Rh2Ga2Ge (P-3m1); r²SCAN (remark: doubtful: the average over energy may be far from the value at the Fermi level itself, and can even change the other way); electronic density of states near the Fermi level (within about 0.2 eV) 0.468 states/eV per atom
CoNiCu4Al4 (Cm, no. 8), at a pressure of 1.5 GPa; vdW-DF3-opt1; electronic density of states near the Fermi level (within about 0.2 eV) 0.526 states/eV per atom
PdSi2 (I4/mmm, no. 139); HSE06; electronic density of states near the Fermi level (within about 0.2 eV) 0.332 states/eV per atom; mean carrier speed at the Fermi energy 9.417 10⁵ m/s
Y2MnRu2 (Immm); PBEsol; electronic density of states near the Fermi level (within about 0.2 eV) 0.963 states/eV per atom; spin polarization near EF 9.41 %; G_Hill 33.13 GPa; polycrystalline Young's modulus (Hill) 90.40 GPa; largest atomic spin magnetic moment 2.860 Bohr magnetons; Poisson's ratio νH in the Hill approximation 0.364
Co3PdNi4 (C2/m, no. 12); AM05; electronic density of states near the Fermi level (within about 0.2 eV) 1.141 states/eV per atom; spin polarization near EF -71.92 %; largest atomic spin magnetic moment 1.716 Bohr magnetons
DyRu2Si2 (I4/mmm, no. 139); PBEsol; electronic density of states near the Fermi level (within about 0.2 eV) 1.646 states/eV per atom; spin polarization near EF -66.67 %; largest atomic spin magnetic moment 4.672 Bohr magnetons [lab value: ordered moment = 10 μB (for Dy, 1.6 K, neutron diffraction)]
Ca4RhAg3 (R-3m, no. 166); r²SCAN; electronic density of states near the Fermi level (within about 0.2 eV) 0.464 states/eV per atom; G_Hill 21.05 GPa; polycrystalline Young's modulus (Hill) 55.00 GPa; elastic stiffness coefficient c11 76.17 GPa; elastic stiffness coefficient c12 35.45 GPa; elastic stiffness coefficient c13 30.63 GPa
Al2Au2Sn (P3m1, no. 156), at the lattice parameters of Ga2Au2Sn; PBEsol; electronic density of states near the Fermi level (within about 0.2 eV) 0.407 states/eV per atom
HfZr4Zn5 (P4/mmm), +0.8% uniaxial strain along [100]; vdW-DF; electronic density of states near the Fermi level (within about 0.2 eV) 0.302 states/eV per atom
alpha-Al; HSE06; electronic density of states near the Fermi level (within about 0.2 eV) 0.296 states/eV per atom; mean carrier speed at the Fermi energy 18.07 10⁵ m/s; relative total energy (Pm-3n phase taken as zero) -92.00 meV/atom; Poisson's ratio νH in the Hill approximation 0.371; longitudinal wave velocity of the polycrystalline aggregate 6.405 km/s; vt (polycrystal) 2.902 km/s [lab value: Poisson's ratio = 0.33 (cast), longitudinal speed of sound = 6.35 km/s (commercial purity 1100-O), transverse speed of sound = 3040 m/s (298 K, rolled)]
MgSc3O (Cmmm, no. 65); PBEsol; electronic density of states near the Fermi level (within about 0.2 eV) 0.630 states/eV per atom; relative total energy (Pm-3m phase taken as zero) 15.21 meV/atom
Lu3Ru2Zn4 (C2/m); optB88-vdW; electronic density of states near the Fermi level (within about 0.2 eV) 0.513 states/eV per atom
Co2Pd6Ni (Fmmm, no. 69), (001) in-plane biaxial strain of +1.5%, no out-of-plane cell relaxation; PBEsol; electronic density of states near the Fermi level (within about 0.2 eV) 1.083 states/eV per atom; spin polarization near EF -66.62 %; largest atomic spin magnetic moment 2.053 Bohr magnetons; energy difference ΔE with respect to the unstrained lattice 7.925 meV/atom; average in-plane stress (tensile positive) 6.147 GPa
Ag3Sn2Sb (P4/mmm); rSCAN; electronic density of states near the Fermi level (within about 0.2 eV) 0.359 states/eV per atom
Sr4PdCuZn2 (P-6m2); HSE03; electronic density of states near the Fermi level (within about 0.2 eV) 0.707 states/eV per atom
Sc4PtAu2Ga (R-3m, no. 166); vdW-DF-cx; electronic density of states near the Fermi level (within about 0.2 eV) 0.692 states/eV per atom